Calculated properties

| formula | symmetry | observed | theory | K0 [GPa] |
|---|---|---|---|---|
| HfZr2TiSi6Se2 | Amm2 | - | DFT-r2SCAN | 97 |
| BiSc₂Sb | P4/mmm | - | DFT-r2SCAN | 67 |
| AlMg₂CuSe₄ | I4̄2m | - | DFT-PBEsol | 58 |
| Rb2BaCr2O8 | R-3m | - | r²SCAN+rVV10 | 46 |
| Zn₂Os₃B₂ | P6₃/mmc | - | DFT-r2SCAN | 228 |
| BiPt₄Pd₄S | I4/mmm | - | DFT-r2SCAN | 79 |
| In2Si2O5 | Fm-3m | - | DFT-r2SCAN | 36 |
| Y₃Ge₂Si | Cmcm | - | DFT-r2SCAN | 88 |
| V₆Sc₃C₈ | P3̄1m | - | DFT-r2SCAN | 205 |
| CoTh₂Si₃ | Fmmm | - | DFT-r2SCAN | 130 |
| Cs₂GeTeSe₂ | C2/m | - | r²SCAN+rVV10 | 15 |
| Li2Mg3Al2Te2Se5 | P-3m1 | - | DFT-r2SCAN | 39 |
| Re₃HfN₆ | P6₃/mcm | - | DFT-PBEsol | 241 |
| Y₃Si₂ | R3̄ | - | DFT-r2SCAN | 67 |
| CdZnSn2As4 | I-4 | - | r²SCAN+rVV10 | 61 |
| Re₂Mo₃Ba₃Rb₂O₂₀ | I4̄ | - | DFT-r2SCAN | 38 |
| Pd₉Hf₃K₂As₃P₄ | Pm | - | r²SCAN+rVV10 | 125 |
| wurtzite ZnS | - | bulk modulus = 80 GPa (energy-dispersive x-ray diffraction in a diamond anvil cell) | DFT-r2SCAN | 78 |
| ThCsSbTe | R3m | - | r²SCAN+rVV10 | 31 |
| CaYO2 | P4/nmm | - | DFT-r2SCAN | 139 |
| Y2Te3 | Fddd | - | r²SCAN+rVV10 | 35 |
| Al₄CdAs₂Se₄ | C222 | - | r²SCAN+rVV10 | 49 |
| FeMn₂B₂ | P4/mbm | - | DFT-r2SCAN | 222 |
| WTl₂O₄ | C2 | - | DFT-r2SCAN | 22 |